Simulation summary

| Crystal | Symmetry | System | Functional | Remark | Result | experiment |
|---|---|---|---|---|---|---|
| Rb4PCl | P-6m2 | at 2 GPa | revPBE | - | volume 34.9 Å³/atom | - |
| cubic BaNbO3 (barium niobium oxide) | Pm-3m | at 20 GPa | PET-MAD-S 1.6 (machine-learned potential) | without LO-TO splitting | top optical phonon 689 cm-1 | - |
| rhombohedral Al2NP | R3m | - | PET-OMat-S (machine-learned potential) | - | shear modulus (Hill average) 60.57 GPa; Young's modulus (Hill average) 153.6 GPa; elastic constant C11 183.5 GPa; elastic constant C12 52.01 GPa; elastic constant C13 69.19 GPa; elastic constant C33 263.8 GPa | - |
| orthorhombic BaSrZr2O6 (barium strontium zirconium oxide) | Pmm2 | - | SCAN | doubtful: it includes the strain energy of another functional's geometry | energy of formation -3.66 eV/atom | - |
| rhombohedral MgGePAs | R3m | - | revTPSS | - | density of states within about 0.2 eV of the Fermi level 0.326 states/eV per atom; mean Fermi velocity 3.243 10⁵ m/s | - |
| Fe4SbB3O10 | Cm | - | r2SCAN | - | largest spin moment on one atom 3.660 μB | - |
| rock salt PbS | - | under biaxial strain of -1.5% in the (001) plane | GW (G₀W₀@PBE) | - | calculated smallest direct gap 0.709 eV | unstrained PbS (rocksalt, Fm-3m): smallest direct gap = 0.41 eV (300 K) |
| trigonal W3MoSe7Te | P3m1 | under uniaxial strain of +3% in the [1-100] direction | GFN1-xTB (tight binding) | - | volume 19.5 Å³/atom | - |
| rhombohedral AlGa3O6 (aluminum gallium oxide) | R3 | +2% (0001) biaxial strain, out-of-plane dimension fixed | HSE06@PBE | - | calculated band gap 4.20 eV | Al0.5Ga1.5O3 (alloy, monoclinic beta, C2/m): band gap = 5.15 eV (film, XPS energy loss onset) |
| orthorhombic SnGeO4 | Pmn2_1 | - | LDA | - | hole mass (harmonic mean over directions) 1.380 m_e | - |
| rhombohedral HgSnS2 (mercury tin sulfide) | R3m | - | rev-vdW-DF2 | doubtful | mean electron mass 0.83 m_e | - |
| trigonal Mn2NiSSe2 | P3m1 | - | PBEsol | - | net moment 1.29 μB/atom | - |
| trigonal Al2BP3 | P3m1 | - | r2SCAN | - | volume 17.6 Å³/atom | - |
| monoclinic TiCl4 (titanium chloride) | P2/c | - | vdW-DF-cx | - | volume 24.7 Å³/atom | TiCl4 (P21/c): volume = 29.62 Å³/atom (150 K, diffraction) |
| layered hexagonal AlN | - | - | AM05 | - | transverse speed of sound in a polycrystal 5.968 km/s; elastic Debye temperature 923.7 K | AlN (P63mc): transverse speed of sound = 6.27 km/s (typical polycrystalline ceramic, density 3.23 g/cm3), Debye temperature = 1150 K (298 K) |
| hexagonal Na3Bi | P6_3/mmc | - | HSE06 | - | calculated band gap 0.26 eV | Na3Bi (P63/mmc): band gap = 0.3 eV (film, 2 layers, 5 K, scanning tunnelling spectroscopy) |
| hexagonal intermetallic HfRe2 | P6_3/mmc | under biaxial strain of +1.5% in the (0001) plane | rev-vdW-DF2 | - | density of states within about 0.4 eV of the Fermi level 0.889 states/eV per atom; energy relative to the unstrained cell 9.493 meV/atom; mean in-plane stress, positive in tension 5.911 GPa | - |
| Lu4C2TeSe | R3m | on the lattice of In4C2TeSe | PBEsol | - | mean distance to the nearest neighbour 2.335 Å; mean distance from the Lu site to its first shell of neighbours 2.276 Å | - |
| CoCuSi2 | Pmc21 | +1% biaxial strain in the (001) plane | PBEsol | - | density of states within about 0.2 eV of the Fermi level 0.309 states/eV per atom; energy relative to the unstrained cell 2.017 meV/atom; mean in-plane stress, positive in tension 2.294 GPa | - |
| rhombohedral Na2Li2TeSe | R3m | - | LDA | - | mean electron mass 0.26 m_e | - |
| InAl3O6 | R3 | -1% biaxial strain in the (0001) plane | MACE-MPA-0 (machine-learned potential) | - | volume 9.6 Å³/atom | - |
| CuAu-ordered AlInAs2 | P-4m2 | +1.6% uniaxial strain along [110], other dimensions held | PBEsol | - | mean electron mass 0.05 m_e | - |
| orthorhombic ZrAs2 (zirconium arsenide) | Pnma | under biaxial strain of +4.5% in the (100) plane | PET-OMAD-S (machine-learned potential) | - | energy relative to the unstrained cell 47.68 meV/atom; mean in-plane stress, positive in tension 8.458 GPa | - |
| hexagonal close-packed Ni | - | - | EAM (force field) | - | volume 10.9 Å³/atom | Ni (Fm-3m): volume = 10.94 Å³/atom (diffraction) |
| orthorhombic intermetallic MnFeNi2 | Pmmm | - | PET-OMat-S (machine-learned potential) | - | volume 11.7 Å³/atom | - |
| orthorhombic Cs6Cl5Br | Cmmm | - | PBEsol | - | volume 34.4 Å³/atom | - |
| monoclinic intermetallic AuCu5Sn4Bi2 | Cm | under biaxial strain of -2.25% in the (001) plane | r2SCAN | doubtful | energy relative to the unstrained cell 10.63 meV/atom | - |
| SnTe | R3m | - | r²SCAN+rVV10 | without LO-TO splitting | top optical phonon 70 cm-1 | SnTe (rock salt, Fm-3m): zone-centre TO phonon = 3.2 meV (4 K) |
| monoclinic intermetallic ScVMo2 | P2/m | under biaxial strain of +1.5% in the (010) plane | PBEsol | - | density of states within about 0.2 eV of the Fermi level 0.993 states/eV per atom; mean Fermi velocity 3.795 10⁵ m/s; energy relative to the unstrained cell 4.339 meV/atom; mean in-plane stress, positive in tension 2.903 GPa | - |
| cubic TiSiO4 | F-43m | lattice parameters set to HfSiO4 values | PBE0 | - | calculated smallest direct gap 6.122 eV | - |
| PbHgSe2 | R3m | - | PBE+D3(BJ) | - | calculated band gap 0.64 eV | - |
| cubic Ba2SnTiO6 (barium tin titanium oxide) | Fm-3m | - | r2SCAN | - | calculated smallest direct gap 3.335 eV | - |